Computed values

Formula	Symmetry	experimental value	Theory	Atomic volume [A^3/atom]
YAgSn2	P4/mmm	-	r2SCAN	23.5
tetragonal Ag2F4Mg	I4/mmm	-	rev-vdW-DF2	13.5
filled skutterudite Fe4P12Pr	-	volume = 14.03 Å³/atom (diffraction)	r2SCAN	13.9
La2ThBi3	I4/mmm	-	r2SCAN+rVV10	35.3
ReBe2	Fd-3m	-	PBE	9.8
tetragonal BaPt3	I41/amd	-	r2SCAN	22.2
hexagonal C2ILu4P	P-6m2	-	r2SCAN+rVV10	19.5
tetragonal AuPt4Si	I4/mcm	-	r2SCAN	15.3
hexagonal AgSiY	P-62m	-	r2SCAN	20.0
orthorhombic BaGa5Y4	Cmcm	-	PBE	26.7
B2 GaRu	Pm-3m	volume = 13.64 Å³/atom (diffraction)	r2SCAN	13.5
tetragonal Al3S6Tm	I422	-	r2SCAN	22.1
cubic BaPPd	P213	-	r2SCAN	23.9
LaCoSb2	P4/nmm	-	r2SCAN+rVV10	24.3
orthorhombic CdGe2LaNdPt2Sn	Immm	-	PBEsol	21.7
rhombohedral HfMgN2	R-3m	-	r2SCAN+rVV10	11.1
CaTiBr6	C2	-	rev-vdW-DF2	31.1
cubic Al2Be3Co	P4332	-	r2SCAN	10.3
AcNi	Cmcm	-	r2SCAN	26.2
PtS-type platinum(II) oxide	-	volume = 12.34 Å³/atom (diffraction)	r2SCAN+rVV10	12.7
orthorhombic InIrLu	Pnma	-	r2SCAN	20.4
HfGeS	P4/nmm	volume = 17.25 Å³/atom (diffraction)	r2SCAN+rVV10	17.2
tetragonal InIrLaSn2	P4/nmm	-	r2SCAN	25.1
tetragonal NaNi2P2	I4/mmm	-	PBE	14.0
hexagonal Co2IPr2	P63/mmc	-	r2SCAN	25.7
orthorhombic Ag2Cu3KS3	Cmcm	-	r2SCAN	19.5
rhombohedral As2SnSr	R-3m	-	r2SCAN+rVV10	26.2
monoclinic Na2Se3Sn	Cc	-	r2SCAN+rVV10	30.0
hexagonal LuAP (LuAlO3)	P63/mmc	-	r2SCAN+rVV10	11.2
hexagonal IIr2Y2	P-6m2	-	PBE	27.2
orthorhombic scandium oxychloride (ScOCl)	Pmmn	-	r2SCAN	19.2
SrAuBi	P63mc	SrAuBi (P63/mmc): volume = 28.80 Å³/atom (diffraction)	r2SCAN+rVV10	29.1